{"formula": "PdNiSi2", "sg": "Pmm2", "xc": "LDA", "electronic DOS in a window of about ±0.4 eV centered on the Fermi energy [states/eV per atom]": 0.284}
{"formula": "rhombohedral Th2Co17", "xc": "PBEsol", "net spin moment [μ_B/atom]": 1.21, "expt.": "saturation moment per atom 1.27 μB (Th2Zn17 type, 0 K)"}
{"formula": "WC-type MoN", "xc": "PET-MAD-S 1.6 (machine-learned potential)", "cell volume per atom [Å³/atom]": 10.1, "expt.": "MoN (P63mc): volume 10.01 Å³/atom (diffraction)"}
{"formula": "cubic Nb1 Ru2 Ti1", "sg": "Fm-3m", "xc": "PW91", "mean Fermi speed [10⁵ m/s]": 3.393}
{"formula": "α-LiGaO2", "sg": "R-3m", "case": "-0.5% [0001] uniaxial strain", "xc": "PW91", "E(ε) − E(0) [meV/atom]": 0.147, "uniaxial stress (tension positive) [GPa]": -0.996}
{"formula": "hexagonal S1 Zn1", "sg": "P63mc", "case": "at the lattice parameters of ZnSe", "xc": "PBE", "mean nearest-neighbour distance [Å]": 2.478, "average distance from the S site to its 4 nearest neighbors [Å]": 2.483}
{"formula": "cubic CdS", "sg": "F-43m", "xc": "SevenNet-l3i5+D3(BJ) (machine-learned potential)", "cell volume per atom [Å³/atom]": 25.2, "expt.": "volume 24.81 Å³/atom (diffraction)"}
{"formula": "orthorhombic Mg5 O6 Zn1", "sg": "Cmmm", "case": "(001) biaxial strain, ε = -1%", "xc": "PBEsol", "softest optical mode frequency at q = 0 (negative if unstable) [1/cm]": 165.6, "⟨ε_∞⟩": 3.479, "zero-frequency electronic refractive index (directional average)": 1.865}
{"formula": "rhombohedral Al1 Ga3 O6", "sg": "R3", "case": "uniaxial [11-20] strain of +3.6%, laterally clamped", "xc": "PBEsol", "calculated minimum vertical band gap [eV]": 3.004, "expt.": "Al0.5Ga1.5O3 (alloy, monoclinic beta, C2/m): band gap 5.15 eV (film, XPS energy loss onset)"}
{"formula": "calcium-ferrite-type CaCo2O4", "case": "-1% [100] uniaxial strain", "xc": "revTPSS", "calculated minimum vertical band gap [eV]": 0.802}
{"formula": "rhombohedral F2 H2 In1 Li1", "sg": "R3m", "xc": "optB88-vdW", "electron effective mass [m_0]": 0.53}
{"formula": "tetragonal Hg2 S2 Se1 Zn1", "sg": "I-4m2", "xc": "PET-OMAD-S (machine-learned potential)", "ΔH_f [eV atom⁻¹]": -0.38}
{"formula": "tetragonal La2 O6 Ru1 Sc1", "sg": "P4/mmm", "xc": "vdW-DF-C09", "remark": "doubtful", "net spin moment [μ_B/atom]": 0.00}
{"formula": "cubic Na3 Se4 Y1 Zn1", "sg": "P-43m", "xc": "PBE", "remark": "without LO-TO splitting", "highest-frequency Γ mode without LO–TO splitting [1/cm]": 253}
{"formula": "Cd2SeTe", "sg": "P-4m2", "xc": "B3PW91", "calculated minimum vertical band gap [eV]": 1.387}
{"formula": "CaCu5-type LaNi5", "sg": "P6/mmm", "case": "at 16 GPa", "xc": "r2SCAN", "electronic DOS in a window of about ±0.2 eV centered on the Fermi energy [states/eV per atom]": 0.633, "DOS spin polarization near E_F [%]": -51.43, "maximum site-projected spin moment [μ_B]": 0.389}
{"formula": "alumotantite (AlTaO4)", "xc": "LDA", "remark": "doubtful: it includes the strain energy of another functional's geometry", "total energy with respect to the C2/m structure [meV/atom]": -40.78}
{"formula": "cubic Ca1 O3 W1", "sg": "Pm-3m", "case": "4 GPa", "xc": "PBEsol", "cell volume per atom [Å³/atom]": 12.0}
{"formula": "orthorhombic Hf3 N2 O3", "sg": "Cmcm", "case": "4 GPa", "xc": "PBE", "hole conductivity effective mass (directional harmonic mean) [m_0]": 0.968}
{"formula": "trigonal Hf1 N2 Pb1", "sg": "P3m1", "case": "at the lattice parameters of PbTiN2", "xc": "HSE06", "calculated bandgap [eV]": 1.27}
{"formula": "B2 CoGa", "sg": "Pm-3m", "xc": "vdW-DF-C09", "remark": "doubtful: it includes the strain energy of another functional's geometry", "ΔH_f [eV atom⁻¹]": -0.28, "expt.": "formation enthalpy -71 kJ/mol (B2)"}
{"formula": "orthorhombic C3 Ge1 Pb4", "sg": "Amm2", "case": "(010) biaxial strain, ε = -2%", "xc": "rev-vdW-DF2", "cell volume per atom [Å³/atom]": 22.5}
{"formula": "tetragonal Al3 In1 N4", "sg": "I4/mmm", "case": "uniaxial [001] strain of +2.4%, laterally clamped", "xc": "LDA", "electron effective mass [m_0]": 0.33}
{"formula": "Zr2Co2AsSb", "sg": "R3m", "xc": "PBE", "calculated bandgap [eV]": 1.06}
{"formula": "rhombohedral B2 N1 P1", "sg": "R3m", "case": "(11-20) biaxial strain, ε = +0.8%", "xc": "LDA", "remark": "without LO-TO splitting", "highest-frequency Γ mode without LO–TO splitting [1/cm]": 992}
{"formula": "hexagonal Cu1 In1 Pd2", "sg": "P-6m2", "case": "4 GPa", "xc": "CHGNet 0.3.0 (machine-learned potential)", "cell volume per atom [Å³/atom]": 15.9}
{"formula": "hexagonal Ge1 N2 Zn1", "sg": "P-6m2", "case": "1.5 GPa", "xc": "PBE+D3(BJ)", "electronic DOS in a window of about ±0.2 eV centered on the Fermi energy [states/eV per atom]": 0.384}
{"formula": "orthorhombic Cu1 H6 Mg1 Sn2", "sg": "Amm2", "xc": "rev-vdW-DF2", "lattice parameter a [Å]": 6.026, "cell length b [Å]": 3.292, "c lattice constant [Å]": 13.77, "density [g cm⁻³]": 4.027, "mean nearest-neighbour distance [Å]": 1.610}
{"formula": "B32 LiAl", "case": "+1% [001] uniaxial strain", "xc": "PBE", "electronic DOS in a window of about ±0.2 eV centered on the Fermi energy [states/eV per atom]": 0.173, "mean Fermi speed [10⁵ m/s]": 5.684, "E(ε) − E(0) [meV/atom]": 0.158, "uniaxial stress (tension positive) [GPa]": 0.315}
{"formula": "trigonal Ga1 In5 N6", "sg": "P3m1", "xc": "PET-OMat-S (machine-learned potential)", "cell volume per atom [Å³/atom]": 15.4}
{"formula": "orthorhombic Al5 As6 B1", "sg": "Pmm2", "xc": "GFN1-xTB (tight binding)", "softest optical mode frequency at q = 0 (negative if unstable) [1/cm]": 35.83}
{"formula": "trigonal Ga3 In1 Sb4", "sg": "P3m1", "case": "+3% (0001) biaxial strain, out-of-plane dimension fixed", "xc": "PBEsol+D3(BJ)", "calculated bandgap [eV]": 0.00, "expt.": "unstrained Ga0.75In0.25Sb (alloy, F-43m): band gap 0.5 eV (polycrystal, 300 K, electrical and optical)"}